DFT results

With r2SCAN meta-GGA, we obtain for the (100) LaCoNiAs2 surface in P4/nmm (spin polarization neglected) a surface energy σ of 1.1 J m⁻². With Boltzmann equation in r2SCAN+rVV10, with Se's mass set to 32.1, we obtain for tin(IV) selenate in C2/c (temperature: 300, mass of: Se, mass: 32.1) an average lattice thermal conductivity at 300 K (BTE, r2SCAN) with the atomic mass of one element changed of 1.94 W m-1 K-1, a largest principal value of the r2SCAN BTE lattice thermal conductivity tensor at 300 K with the mass of one element artificially altered of 3.66 W m-1 K-1, a lowest directional κL at 300 K (r2SCAN, phonon BTE, mass of one element altered) of 0.88 W m-1 K-1, a κ_lat anisotropy ratio (max/min) at 300 K from the r2SCAN phonon BTE with mass substitution on a single element of 4.15, a mean phonon thermal conductivity of the isotopically pure crystal at 300 K from the Boltzmann transport equation in r2SCAN, with the mass of one element altered of 1.95 W m-1 K-1 and a mean fractional linewidth ⟨Γ/ω⟩ at T = 300 K from the phonon BTE (r2SCAN, one element assigned a different mass) of 2.57 %. Calculations on GeAsTe2 in P4/mmm with r2SCAN+rVV10 yield a shear elastic modulus of 26 GPa and a Young's modulus (Y) of 69 GPa. Calculations on SrCu3Sn4O12 in Im-3 with r2SCAN+U+rVV10 yield a theoretical energy gap of 2.2 eV. Calculations on LuFe2 in P6_3/mmc with r2SCAN meta-GGA yield a highest magnetic moment on any atom of 2.55 Bohr magnetons, a magnetization of 0.94 T, an unsigned degree of spin polarisation at EF of 63 % and an energy by which FM order is favored over the best competing order of 28 meV per magnetic atom. Experimentally, LuFe2 (Fd-3m) has an ordered moment of 1.69 μB (polycrystal, for Fe, 4.2 K, 57Fe spin-echo NMR) and a saturation moment per atom of 0.967 μB. With HSE06 hybrid DFT, we obtain for HgCr2O4 in Fd-3m a theoretical energy gap of 2.4 eV. Calculations on SrAg2 in Imma with r2SCAN meta-GGA yield an incompressibility of 46 GPa. With r2SCAN+rVV10, we obtain for the (101) NaZn2GaTe4 surface in I-42m a surface energy σ of 0.4 J m⁻². With HSE06 hybrid DFT, we obtain for Na2TiTeO6 in R3 a magnetization M of 0.0 μB/atom. Calculations on GeSeS in I212121 (temperature: 300) with r2SCAN+rVV10 yield a highest principal lattice thermal conductivity (LTC) at 300 K from an r2SCAN phonon BTE calculation of 5.54 W m-1 K-1, a lattice contribution to the thermal conductivity at 300 K (directional average, single isotope per element, r2SCAN + BTE) of 4.34 W m-1 K-1, a four-phonon scattering rate of heat-carrying phonons normalized to their total rate at 300 K (Boltzmann equation, r2SCAN functional) of 14.3 %, a phonon mean free path at 50% cumulative lattice thermal conductivity at 300 K (BTE, r2SCAN) of 28.3 nm, an a-axis lattice thermal conductivity at 300 K (r2SCAN, phonon BTE) of 3.43 W m-1 K-1 and a BTE-calculated b-direction phonon thermal conductivity κph at 300 K in r2SCAN of 3.65 W m-1 K-1. With r2SCAN+rVV10, from the optical spectrum, we obtain for TiTa2Mo in Immm a conduction-electron plasma energy of 5.97 eV. Calculations on HfTa2N in I4/mmm with r2SCAN, with independent particles yield a k (film, λ = 365 nm) of 2.29 and a thin-film refractive index (n) at λ = 365 nm of 2.70. Calculations on MgZn2O3 in Cmc2_1 with derived from AMSET without the carriers' screening of phonons (r2SCAN's bands fitted to HSE06's, with spin-orbit coupling), and from the phonons' Boltzmann equation (r2SCAN) yield a ZT_max (p-type, T = 900 K, κph scaled from 300 K) of 0.060. With r2SCAN+rVV10, we obtain for YSb3Te6 in R3m a shear elastic modulus of 20 GPa and a Young's modulus (Y) of 50 GPa. Calculations on Cu2CoSiO5 in C2/m with Boltzmann equation in r2SCAN+U yield a wave-like tunneling fraction of the lattice thermal conductivity at 300 K from the Boltzmann transport equation with r2SCAN+U of 9.69 % and an average phonon linewidth-to-frequency ratio at 300 K from the Boltzmann transport equation with r2SCAN+U of 3.43 %. Calculations on Ba2InNbO6 in Fm-3m with r2SCANh yield an optical dielectric constant of 4.33, a lowest optical phonon frequency at Γ of 74 cm⁻¹ and a highest zone-centre vibrational frequency including the LO shift of 813 cm⁻¹. With HSEsol, we obtain for Cu4HfTe4 in I-42m a magnetization M of 0.0 μB/atom. With DD-r2SCANH with spin-orbit coupling, we obtain for ordered Ge0.125Si0.875 in P-43m a theoretical energy gap of 0.9 eV. Calculations on BaIn2Sb4 in Pnma with r2SCAN meta-GGA yield a shear elastic modulus of 20 GPa and a Young's modulus (Y) of 51 GPa. With HSE06 with spin-orbit coupling where it matters, averaged at 300 K, over all directions, we obtain for lithium metagermanate in Cmc2_1 an average hole effective mass (HSE06) of 3.64 m_0. Calculations on the (100) surface of In4PbBi3 in I4/mcm with r2SCAN meta-GGA yield a workfunction of 4.0 eV. Calculations on La2Te in Pnma with DFT (PBEsol) yield a volume of 32 A^3/atom. With r2SCAN meta-GGA, we obtain for the (01-15) Fe4CoAl2 surface in R-3m a workfunction of 3.9 eV. Calculations on Ca6N3I2Cl in P-3m1 (temperature: 300, grain: 20, mass of: Cl, mass: 79.9) with Boltzmann equation in r2SCAN, with Cl's mass set to 79.9 yield a mean LTC at 300 K and 20 nm grain size from BTE calculations with the r2SCAN meta-GGA after changing one element's atomic mass of 2.18 W m-1 K-1. Calculations on Sc2SeS2 in Immm with r2SCAN meta-GGA yield a shear elastic modulus of 38 GPa and a Young's modulus (Y) of 94 GPa. With HSE06 hybrid DFT, we obtain for ordered In1.5Al0.5O3 in Ia-3 a volume of 12 A^3/atom. Calculations on SrGe4O9 in P321 with HSE06 hybrid DFT yield a volume of 13 A^3/atom. When it is measured, the volume is 12.60 Å³/atom (293 K, diffraction). Calculations on stannite CuZn2GaSe4 in I-42m with AMSET without the carriers' screening of phonons (r2SCAN's bands fitted to HSE06's, with spin-orbit coupling) yield a μp at 600 K from AMSET of 20 cm² V⁻¹ s⁻¹, an AMSET-calculated p-type power factor maximized over carrier concentration at 600 K of 16.8 μW/(cm K²), a Seebeck coefficient calculated with AMSET at 600 K and a hole concentration of 10¹⁹ cm⁻³ of 417 μV K⁻¹, a dimensionless figure of merit at 600 K, optimized over hole concentration, for an assumed phonon thermal conductivity of 0.58, a hole mobility μh at 600 K along the second-highest-mobility axis (AMSET) of 19 cm² V⁻¹ s⁻¹ and a polar optical phonon scattering rate of holes in the pure crystal at 600 K of 108.1 per ps. Calculations on Sm2Co3Ga9 in Cmcm with r2SCAN meta-GGA (remark: 4f moments left out) yield a magnetization M of 0.0 μB/atom. With Boltzmann equation in r2SCAN, we obtain for LuAuO2 in R-3m a fractional contribution of intermode tunnelling to κph at T = 300 K from the phonon Boltzmann equation in r2SCAN of 1.48 %, a κph anisotropy ratio (max/min, 300 K, r2SCAN-BTE) of 1.22, a lattice thermal conductivity along the least conductive direction at 300 K (r2SCAN) of 6.80 W m-1 K-1, an average phonon broadening relative to mode frequency at 300 K from the BTE with the r2SCAN functional of 2.91 % and a mean κ_lat at T = 300 K obtained by solving the phonon Boltzmann equation with r2SCAN force constants of 7.81 W m-1 K-1. With r2SCAN+U, we obtain for the (31-1) surface of Mn5O8 in C2/m a surface energy σ of 1.0 J m⁻². Calculations on the (100) LiTiGa6 surface in P4/mmm with r2SCAN meta-GGA yield a surface energy σ of 0.9 J m⁻².